Calculated properties

[a learned potential, at 300 K with vibrations, on a structure that the potential relaxed and DFT didn't] Sc2Si4W3 in P21/c, no. 14: MLIP atomic volume at 300 K with phonon contributions = 15.49 Å³ per atom
[a learned potential, at 300 K with vibrations, on a structure that the potential relaxed and DFT didn't] BGe3Zr5 in P63/mcm, no. 193: MLIP atomic volume at 300 K with phonon contributions = 17.80 Å³ per atom
[a learned potential, at 300 K with vibrations, on a structure that the potential relaxed and DFT didn't] Ga3Pd5 in Pbam, no. 55: MLIP atomic volume at 300 K with phonon contributions = 14.46 Å³ per atom; vs observed: volume = 14.35 Å³/atom (diffraction)
[a learned potential, at 300 K with vibrations, on a structure that the potential relaxed and DFT didn't] Ge6Ir7Mg4 in Im-3m, no. 229: MLIP atomic volume at 300 K with phonon contributions = 15.54 Å³ per atom
[a learned potential, at 300 K with vibrations, on a structure that the potential relaxed and DFT didn't] layered LiCoO2 in R-3m: MLIP atomic volume at 300 K with phonon contributions = 8.00 Å³ per atom; vs observed: volume = 8.06 Å³/atom (diffraction)
[a learned potential, at 300 K with vibrations, on a structure that the potential relaxed and DFT didn't] BCLuPd in P4/nmm, no. 129: MLIP atomic volume at 300 K with phonon contributions = 13.00 Å³ per atom
[a learned potential, at 300 K with vibrations, on a structure that the potential relaxed and DFT didn't] CIr3Zr5 in P63/mcm, no. 193: MLIP atomic volume at 300 K with phonon contributions = 17.28 Å³ per atom
[a learned potential, at 300 K with vibrations, on a structure that the potential relaxed and DFT didn't] BSn3Zr5 in P63/mcm, no. 193: MLIP atomic volume at 300 K with phonon contributions = 20.08 Å³ per atom
[a learned potential, at 300 K with vibrations, on a structure that the potential relaxed and DFT didn't] AsLuPd in Pnma, no. 62: MLIP atomic volume at 300 K with phonon contributions = 18.23 Å³ per atom
[a learned potential, at 300 K with vibrations, on a structure that the potential relaxed and DFT didn't] Ga3HHf3W2 in P63/mcm, no. 193: MLIP atomic volume at 300 K with phonon contributions = 15.68 Å³ per atom
[a learned potential, at 300 K with vibrations, on a structure that the potential relaxed and DFT didn't] PrPd2Hg4Tl3 in I-4m2: MLIP atomic volume at 300 K with phonon contributions = 23.41 Å³ per atom
[a learned potential, at 300 K with vibrations, on a structure that the potential relaxed and DFT didn't] Hf2NbZn in Fm-3m: MLIP atomic volume at 300 K with phonon contributions = 19.04 Å³ per atom
[a learned potential, at 300 K with vibrations, on a structure that the potential relaxed and DFT didn't] MoAl11 in P-31m: MLIP atomic volume at 300 K with phonon contributions = 16.05 Å³ per atom
[a learned potential, at 300 K with vibrations, on a structure that the potential relaxed and DFT didn't] TiNb2Ge2 in P4/mbm: MLIP atomic volume at 300 K with phonon contributions = 16.36 Å³ per atom
[a learned potential, at 300 K with vibrations, on a structure that the potential relaxed and DFT didn't] CaAgBi in P63mc: MLIP atomic volume at 300 K with phonon contributions = 26.33 Å³ per atom
[a learned potential, at 300 K with vibrations, on a structure that the potential relaxed and DFT didn't] BaBi12Rh4 in Im-3, no. 204: MLIP atomic volume at 300 K with phonon contributions = 27.28 Å³ per atom